* SrCaCdAsSb in Cmc2_1, orthorhombic: LAK (remark: doubtful: it includes the strain energy of another functional's geometry) formation energy -0.96 eV per atom
* Ti2V2CN3 in Pm, monoclinic: DFT (PBEsol) volume 9.0 Å³ per atom
* GdSnS in P4/nmm, tetragonal: MS-PBEl density of states within about 0.2 eV of the Fermi level 0.404 states/eV per atom, spin polarisation near the Fermi level -13.12 %, largest spin moment on one atom 6.857 μB
* CaCu2As2 in I4/mmm: DFT (PBEsol) volume 17.4 Å³ per atom
* K3RbSnGeAs4 in P1: hybrid DFT (HSE06) mean distance from Sn to its 4 nearest neighbours 2.622 Å
* Pd3Pt3Ag2 in C2/m, monoclinic: hybrid DFT (HSE06) calculated band gap 0.00 eV
* Nb2VFe3Ir3Ni3 in P-1, triclinic: DFT (r2SCAN) (remark: doubtful) calculated band gap 0.00 eV
* WC-type MoP: DFT (r2SCAN) (remark: without LO-TO splitting) highest zone-center phonon 409 cm⁻¹; vs experimental value: highest zone-centre phonon = 409 cm⁻¹ (single crystal, Raman at room temperature)
* Cd3Hg2S4Se in R3m: mBJ hole mass (harmonic mean over directions) 0.424 m_e
* La2GaAl2Ge in P-6m2, hexagonal, +0.5% biaxial strain in the (0001) plane: rev-vdW-DF2 volume 24.3 Å³ per atom
* InGa2NAs2 in Imm2, +1.12% shear strain between [100] and [001]: DFT (PBEsol) lowest optical phonon at the zone centre (negative if imaginary) 54.27 cm⁻¹
* HfTaTi2N4 in Pmmm, orthorhombic: MS1 density of states within about 0.2 eV of the Fermi level 0.388 states/eV per atom
* Ta2W3Ru2 in R-3m, rhombohedral: DFT (LDA) formation energy -0.02 eV per atom
* Sc3In3Al2N8 in P2/m, monoclinic, -1% uniaxial strain along [010]: hybrid DFT (HSE06) calculated band gap 3.15 eV
* LiAlSiSe4 in I-4: HSE12 lowest optical phonon at the zone centre (negative if imaginary) 78.51 cm⁻¹
* RhPd in P3m1, trigonal: rev-vdW-DF2 density of states within about 0.2 eV of the Fermi level 1.730 states/eV per atom, mean Fermi velocity 2.743 10⁵ m/s
* Zr3TiCo4Si4 in I4mm, tetragonal: SevenNet-0 (machine-learned potential) volume 14.7 Å³ per atom
* CrB-type MoB, +1.6% biaxial strain in the (001) plane: hybrid DFT (HSE06) lowest optical phonon at the zone centre (negative if imaginary) 176.6 cm⁻¹
* YAlF6 in Fm-3m, cubic: SevenNet-0 (machine-learned potential) lowest optical phonon at the zone centre (negative if imaginary) 32.26 cm⁻¹
* CdCuZn2 in P4/mmm, tetragonal: hybrid DFT (HSE06) (remark: doubtful) mean Fermi velocity 14.38 10⁵ m/s
* AlNb2W3 in P4/mmm, tetragonal: DFT (r2SCAN) density 12.90 g/cm³, mean distance to the nearest neighbour 2.756 Å, lattice constant a 3.313 Å, lattice constant c 8.968 Å, mean distance from the Al site to its 8 nearest neighbours 2.702 Å
* BiSbAs2 in R3m, rhombohedral, +0.5% uniaxial strain along [1-100]: DFT (LDA) (remark: without LO-TO splitting) highest zone-center phonon 210 cm⁻¹
* BaPdIn in P-6m2, hexagonal: SG4 resistivity times mean free path, ρλ (in the basal plane) 14.82 10⁻¹⁶ Ω m², resistivity times mean free path, ρλ (along c) 18.66 10⁻¹⁶ Ω m²
* KYSSe in R3m, rhombohedral: MACE-MPA-0 (machine-learned potential) shear modulus (Hill average) 23.86 GPa, Young's modulus (Hill average) 58.76 GPa, elastic constant C11 78.22 GPa, elastic constant C12 19.99 GPa, elastic constant C13 18.40 GPa, elastic constant C33 60.76 GPa